C8H6Br2Cu2N4 (P21/c): theory against experiment

Volume: measured: 12.88 Å³/atom (296 K, diffraction) | calculated: r2SCAN+rVV10 12.26 Å³/atom